[HSE06] rhombohedral BaTiO3 [R3m], Mo substituting for Ti, 1 in 7: calculated maximum gap around the Fermi energy = 2.698 eV, calculated HOMO-LUMO gap = 0.000 eV [observed: BaTiO3 (P4mm): band gap 3.3 eV (n-type)]
[HSE06] In2GaAl3P6 [P3m1], Si substituting for In (site 1 of 2), 1 in 6: calculated maximum gap around the Fermi energy = 1.785 eV, calculated HOMO-LUMO gap = 0.000 eV
[r2SCAN+rVV10] LuBi2O4At [P4/mmm, no. 123], lead substituting for bismuth (Pb_Bi), 1 in 8: calculated maximum gap around the Fermi energy = 1.131 eV, calculated HOMO-LUMO gap = 0.000 eV
[r2SCAN] ordered AlP0.8As0.2 [Cm, no. 8], neutral phosphorus vacancy (V_P) (site 3 of 4), 50-atom cell: calculated maximum gap around the Fermi energy = 1.298 eV, calculated HOMO-LUMO gap = 0.259 eV
[CAM-B3LYP] CaPd3S4 [Pm-3n, no. 223], phosphorus substituting for sulfur (P_S), 1 in 16: calculated maximum gap around the Fermi energy = 2.047 eV, calculated HOMO-LUMO gap = 2.047 eV, total magnetic moment per cell = 1 μB, highest spin moment of any atom = 0.460 μB
[HSE06] chalcopyrite CuAlSe2 [I-42d], In substituting for Cu, 25% In: calculated maximum gap around the Fermi energy = 0.665 eV, calculated HOMO-LUMO gap = 0.073 eV [observed: undoped CuAlSe2 (I-42d): band gap 2.67 eV (295 K)]
[EV93] Sr3GaSb3 [P21/c], Zn substituting for Ga (site 1 of 2), 1 in 8: calculated maximum gap around the Fermi energy = 0.547 eV, calculated HOMO-LUMO gap = 0.000 eV
[HSE12] ordered MoS1.75Te0.25 [P3m1, no. 156], neutral molybdenum vacancy (V_Mo) (site 3 of 4), 36-atom cell: calculated maximum gap around the Fermi energy = 0.982 eV, calculated HOMO-LUMO gap = 0.982 eV
[HSE06] GeSi2 [P-4m2, no. 115]: calculated maximum gap around the Fermi energy = 1.049 eV, calculated HOMO-LUMO gap = 1.049 eV
[HSE06] LN-type zinc metatitanate, iridium substituting for titanium (Ir_Ti), 1 in 8 (remark: doubtful): calculated maximum gap around the Fermi energy = 1.623 eV [observed: undoped ZnTiO3 (R-3): band gap 3.1 eV]
[r2SCAN+D3(BJ)] chalcopyrite CuBS2, tantalum substituting for copper (Ta_Cu), 1 in 8: calculated maximum gap around the Fermi energy = 0.981 eV, calculated HOMO-LUMO gap = 0.215 eV [observed: undoped CuBS2 (I-42d): band gap 3.61 eV (powder, UV-Vis diffuse reflectance)]
[HSE12] beryllium oxide (BeO) [Pm-3n, no. 223], neutral oxygen vacancy (V_O), 48-atom cell: calculated maximum gap around the Fermi energy = 4.917 eV, calculated HOMO-LUMO gap = 4.917 eV [observed: undoped BeO (P63mc): band gap 10.6 eV]
[GAM] Al6C3N2 [R-3m], Cr substituting for Al (next to 3 C), 1 in 18 (remark: doubtful: the moment doesn't fit the electron count, so bands are partly filled on this k-mesh): calculated maximum gap around the Fermi energy = 0.855 eV, calculated HOMO-LUMO gap = 0.000 eV
[r2SCAN] In4Al3P2As5 [Cm, no. 8], silicon substituting for phosphorus (Si_P) (next to 4 In), 1 in 6: calculated maximum gap around the Fermi energy = 0.850 eV, calculated HOMO-LUMO gap = 0.000 eV
[evGW0@r2SCAN] Ba2CN2BrI [Cm]: calculated maximum gap around the Fermi energy = 5.729 eV, calculated HOMO-LUMO gap = 5.729 eV
[HSE06] Li8N2Te [I4_1md, no. 109], selenium substituting for tellurium (Se_Te), 1 in 4: calculated maximum gap around the Fermi energy = 3.271 eV, calculated HOMO-LUMO gap = 3.271 eV